Simulation summary

r2SCAN gives MgHg4Se4Te (space group I-4m2) (+1.2% biaxial strain in the (001) plane) (remark: without LO-TO splitting) a highest zone-center phonon frequency of 271 cm-1. r2SCAN gives hexagonal Ti2AlN (space group P63/mmc) (under biaxial strain of +1% in the (0001) plane) (remark: without LO-TO splitting) a highest zone-center phonon frequency of 587 cm-1. PET-OMat-S (machine-learned potential) predicts that In2AlGaAs2Sb2 (space group Pm) (remark: without LO-TO splitting) has a highest zone-center phonon frequency of 313 cm-1. PBEsol gives hexagonal FeGa2Si (space group P63/mmc) (under biaxial strain of -2.4% in the (0001) plane) (remark: without LO-TO splitting) a highest zone-center phonon frequency of 427 cm-1. r2SCAN predicts that monoclinic ZrTi2O6 (space group Cm) (remark: without LO-TO splitting) has a highest zone-center phonon frequency of 807 cm-1. PET-OMAD-S (machine-learned potential) predicts that rhombohedral Ga3B2P3Sb2 (space group R3m) (under biaxial strain of +0.5% in the (0001) plane) (remark: without LO-TO splitting) has a highest zone-center phonon frequency of 687 cm-1. r2SCAN gives full-Heusler Co2FeAl ((001)-plane biaxial strain: -3%, cell clamped out of plane) (remark: without LO-TO splitting) a highest zone-center phonon frequency of 400 cm-1. PBEsol gives AlB2-type YSi2 (sheared by +1.2% between the [0001] and [1-100] axes) (remark: without LO-TO splitting) a highest zone-center phonon frequency of 416 cm-1. SevenNet-0 (machine-learned potential) gives LaZnAl (space group Imm2) (remark: without LO-TO splitting) a highest zone-center phonon frequency of 223 cm-1. MACE-MPA-0 (machine-learned potential) gives LaScNi2Sn2 (space group P-3m1) (+1.5% shear strain between [11-20] and [0001]) (remark: without LO-TO splitting) a highest zone-center phonon frequency of 219 cm-1. GAM gives stannite Cu2ZnSnSe4 (uniaxial [110] strain of -2.4%) (remark: without LO-TO splitting) a highest zone-center phonon frequency of 209 cm-1. Experimentally, unstrained Cu2ZnSnSe4 (I-4) has a highest zone-centre phonon of 236 cm⁻¹ (powder, Raman). PBEsol predicts that trigonal RbLi2ScP2 (space group P-3m1) (remark: without LO-TO splitting) has a highest zone-center phonon frequency of 495 cm-1. PBEsol predicts that orthorhombic ZnSbP (space group I212121) (remark: without LO-TO splitting) has a highest zone-center phonon frequency of 345 cm-1. AM05 gives hexagonal W (space group P6/mmm) (remark: without LO-TO splitting) a highest zone-center phonon frequency of 176 cm-1. PBEsol gives tetragonal RbLi2CuS2 (space group I4/mmm) (remark: without LO-TO splitting) a highest zone-center phonon frequency of 437 cm-1. PBEsol gives tetragonal Ru2Co2PtNi (space group P4/mmm) (remark: without LO-TO splitting) a highest zone-center phonon frequency of 235 cm-1. r2SCAN predicts that BaSrCa2P2O (space group I4mm) (+1% uniaxial strain along [001], other dimensions held) (remark: without LO-TO splitting) has a highest zone-center phonon frequency of 381 cm-1. PBEsol gives tetragonal ordered ScP0.5Sb0.5 (space group P4/mmm) (remark: without LO-TO splitting) a highest zone-center phonon frequency of 296 cm-1. PBEsol gives tetragonal Cs2POF5 (space group I4mm) (remark: without LO-TO splitting) a highest zone-center phonon frequency of 1030 cm-1. HSE06+D3(BJ) gives 1T-TaTe2 (space group P-3m1) (remark: without LO-TO splitting) a highest zone-center phonon frequency of 236 cm-1. r2SCAN gives triclinic CdAl2SeTe3 (space group P1) (uniaxial [010] strain of +3%) (remark: without LO-TO splitting) a highest zone-center phonon frequency of 345 cm-1. MACE-MPA-0 (machine-learned potential) gives monoclinic ordered LiMgAl0.5Ga0.5O3 (space group C2) (remark: without LO-TO splitting) a highest zone-center phonon frequency of 595 cm-1. PBEsol gives tetragonal CaIr2BP (space group I4mm) (remark: without LO-TO splitting) a highest zone-center phonon frequency of 443 cm-1. r²SCAN+D4 predicts that monoclinic CaO2 (space group C2/c) (uniaxial [010] strain of +2%) (remark: without LO-TO splitting) has a highest zone-center phonon frequency of 894 cm-1. PET-OMat-S (machine-learned potential) predicts that Ti4TaCo3 (space group P4/mmm) (+1.6% uniaxial strain along [110], other dimensions held) (remark: without LO-TO splitting) has a highest zone-center phonon frequency of 297 cm-1. SevenNet-0 (machine-learned potential) gives Sr3CaGa2 (space group P4/mmm) (remark: without LO-TO splitting) a highest zone-center phonon frequency of 110 cm-1. rVV10 predicts that orthorhombic MgCuZn2O4 (space group Pmm2) (remark: without LO-TO splitting) has a highest zone-center phonon frequency of 586 cm-1. BEEF-vdW gives YRhPdIn (space group F-43m) (remark: without LO-TO splitting) a highest zone-center phonon frequency of 170 cm-1. PET-OMAD-S (machine-learned potential) predicts that tetragonal Au3AsTe4 (space group I-42m) (under biaxial strain of +0.75% in the (001) plane) (remark: without LO-TO splitting) has a highest zone-center phonon frequency of 178 cm-1. PBEsol predicts that orthorhombic WVC2 (space group Amm2) (remark: without LO-TO splitting) has a highest zone-center phonon frequency of 764 cm-1. r2SCAN gives Co2Si (space group P63/mmc) (remark: without LO-TO splitting) a highest zone-center phonon frequency of 432 cm-1. PBEsol predicts that monoclinic RbLiZnS2 (space group C2/c) (remark: without LO-TO splitting) has a highest zone-center phonon frequency of 373 cm-1.